First-principles data

MACE-MPA-0 (machine-learned potential) run on AgTiHf [I4mm] finished: C44 = 66.41 GPa, νH = 0.315, longitudinal wave velocity of the polycrystalline aggregate = 4.160 km/s, transverse elastic wave velocity in the polycrystal = 2.162 km/s, Debye temperature from elastic wave velocities = 270.2 K
vdW-DF run on ordered AlTe0.5Se0.5 [P3m1] finished: calculated VBM–CBM gap = 1.34 eV
DFT-PBEsol run on 2H beta-CuCNS, [0001]–[11-20] shear strain: +3.38% finished: calculated Eg^dir = 2.298 eV [experiment: CuCNS (rhombohedral beta-CuCNS, R3m): smallest direct gap = 3.84 eV (film, UV-vis absorption)]
optPBE-vdW run on SnAuSc [P-62m] finished: enthalpy of formation = -0.59 eV per atom